{"compound": "Co3CdN", "space_group": "Pm-3m, #221", "method": "PBE", "ΔE_f [eV atom⁻¹]": 0.05}
{"compound": "KNaF2", "space_group": "R-3m, #166", "system": "+2.25% shear deformation between [11-20] and [0001]", "method": "PBEsol", "calculated VBM–CBM gap [eV]": 6.05}
{"compound": "VWS4", "space_group": "P21/c, #14", "system": "at 5 GPa", "method": "MACE-MPA-0 (machine-learned potential)", "atomic volume [Å^3/atom]": 15.9}
{"compound": "NbW2ReSe8", "space_group": "P3m1, #156", "method": "PBEsol", "magnetization M [μ_B/atom]": 0.04}
{"compound": "CdZn3O4", "space_group": "Pm", "system": "+1% uniaxial strain along [010]", "method": "PBEsol", "strain energy [meV/atom]": 0.411, "uniaxial stress σ (positive in tension) [GPa]": 0.955}
{"compound": "B2 RuTi", "method": "PBE", "density [g/cm^3]": 8.467, "mean nearest-neighbour distance [Å]": 2.667, "a [Å]": 3.080, "mean distance between the titanium site and the 8 closest atoms [Å]": 2.667, "expt.": "a = 3.06 Å (CsCl type)"}
{"compound": "K2TaBiO6", "space_group": "Fm-3m, #225", "method": "r²SCAN", "density [g/cm^3]": 6.941, "mean nearest-neighbour distance [Å]": 2.171, "a [Å]": 8.142, "mean distance between the bismuth site and the 6 closest atoms [Å]": 2.091}
{"compound": "TiNbO4", "space_group": "P-4m2, #115", "method": "PBE", "magnetization M [μ_B/atom]": 0.15}
{"compound": "NaSbO2", "space_group": "R-3m, #166", "method": "PBEsol", "G_VRH [GPa]": 40.92, "E_VRH [GPa]": 104.7, "highest phonon frequency at q = 0 for the cell used in the calculation [cm-1]": 420.0, "ν_VRH": 0.280, "longitudinal wave speed c_L in a polycrystal [km s⁻¹]": 5.082, "transverse elastic wave velocity in the polycrystal [km s⁻¹]": 2.811}
{"compound": "Zr3GeSi2N8", "space_group": "Pm", "method": "PET-MAD-S 1.6 (machine-learned potential)", "atomic volume [Å^3/atom]": 13.8}
{"compound": "GeSSe", "system": "sheet", "method": "PBEsol", "a [Å]": 3.477, "shortest S–neighbor distance in the first coordination shell [Å]": 2.431, "longest S bond length in the first coordination shell [Å]": 2.431}
{"compound": "NaBiS2", "space_group": "R-3m, #166", "system": "+1.5% equibiaxial strain in (0001)", "method": "LDA", "calculated lowest direct band-gap energy E_dir [eV]": 1.363, "expt.": "NaBiS2 (alloy, Fm-3m): band gap = 1.4 eV (nanostructure, optical absorption)"}
{"compound": "Co2ZrSi2", "space_group": "I4/mmm", "system": "-1.5% uniaxial strain along [001]", "method": "PBE", "electronic DOS in a window of about ±0.2 eV centered on the Fermi energy [states/eV per atom]": 0.569, "strain energy [meV/atom]": 2.502, "uniaxial stress σ (positive in tension) [GPa]": -3.709}
{"compound": "ZrCoGe2", "space_group": "Pmc21, #26", "method": "PBEsol", "calculated VBM–CBM gap [eV]": 0.00}
{"compound": "Sr2HfTiO6", "space_group": "P4/mcc, #124", "method": "PBE", "remark": "doubtful", "hole conductivity effective mass (directional harmonic mean) [mₑ]": 1.964}
{"compound": "Cd2SeTe", "space_group": "R3m, #160", "method": "PET-OMat-S (machine-learned potential)", "atomic volume [Å^3/atom]": 33.1}
{"compound": "LaCuCoGe2", "space_group": "I-4m2, #119", "method": "PBEsol", "a [Å]": 4.141, "cell parameter along the c axis [Å]": 10.02, "density [g/cm^3]": 7.860, "mean nearest-neighbour distance [Å]": 2.554}
{"compound": "CsTiSSe", "space_group": "Pmm2, #25", "method": "r²SCAN", "remark": "doubtful: it includes the strain energy of another functional's geometry", "ΔE_f [eV atom⁻¹]": -1.24}
{"compound": "RuNiGe2", "space_group": "Pmc21, #26", "method": "PET-OMat-S (machine-learned potential)", "atomic volume [Å^3/atom]": 14.3}
{"compound": "Pb2SnTi3O9", "space_group": "P-3m1, #164", "method": "SevenNet-0 (machine-learned potential)", "ΔE_f [eV atom⁻¹]": -2.29}
{"compound": "NbWO4", "space_group": "Cmmm, #65", "system": "uniaxial [001] strain of +0.75%", "method": "PBE", "a [Å]": 7.024, "b-axis lattice constant [Å]": 7.086, "cell parameter along the c axis [Å]": 2.819, "density [g/cm^3]": 8.065, "mean nearest-neighbour distance [Å]": 2.010, "shortest W–neighbor distance in the first coordination shell [Å]": 1.973}
{"compound": "ScCdInO4", "space_group": "Imma, #74", "method": "MACE-MPA-0 (machine-learned potential)", "remark": "without LO-TO splitting", "maximum zone-center phonon frequency (no LO-TO splitting) [cm-1]": 579}
{"compound": "2H-BaMnO3", "space_group": "P63/mmc, #194", "system": "-1% equibiaxial strain in (10-10)", "method": "SevenNet-0 (machine-learned potential)", "remark": "not the ground state", "atomic volume [Å^3/atom]": 14.2, "expt.": "unstrained BaMnO3 (P63/mmc): volume = 13.54 Å³/atom (diffraction)"}
{"compound": "AlBN2", "space_group": "P3m1, #156", "method": "HSE06", "calculated VBM–CBM gap [eV]": 5.51}
{"compound": "LiNb2O5", "space_group": "Cmmm, #65", "method": "MACE-MPA-0 (machine-learned potential)", "atomic volume [Å^3/atom]": 12.8}
{"compound": "Mn6IrNiN2", "space_group": "P4/mmm, #123", "method": "MACE-MPA-0 (machine-learned potential)", "ΔE_f [eV atom⁻¹]": -0.26}
{"compound": "Cd3Se2Te", "space_group": "Cmc21, #36", "system": "-1% equibiaxial strain in (010)", "method": "PBEsol+D3", "calculated lowest direct band-gap energy E_dir [eV]": 0.186}
{"compound": "ZrPtSSe3", "space_group": "P3m1, #156", "method": "PBE+D3(BJ)", "ΔE_f [eV atom⁻¹]": -0.93}
{"compound": "3R-MoSSe", "system": "uniaxial [11-20] strain of +2%", "method": "PBE+D3(BJ)", "cell parameter along the c axis [Å]": 18.31, "density [g/cm^3]": 6.192, "mean nearest-neighbour distance [Å]": 2.439, "shortest S–neighbor distance in the first coordination shell [Å]": 2.398, "longest S bond length in the first coordination shell [Å]": 2.414, "average Poisson strain [%]": -0.455}
{"compound": "Sn2Ge2SeSTe2", "space_group": "Pm, #6", "system": "-3% equibiaxial strain in (001)", "method": "r2SCAN+rVV10", "mean in-plane normal stress in the tension-positive convention [GPa]": -2.597}
{"compound": "CaLaAuSi3", "space_group": "Amm2, #38", "system": "-2.25% equibiaxial strain in (001)", "method": "r²SCAN", "remark": "doubtful", "strain energy [meV/atom]": 10.95}
{"compound": "tetragonal HfO2", "system": "uniaxial [001] strain of -1%", "method": "PBEsol", "average Poisson strain [%]": 0.113}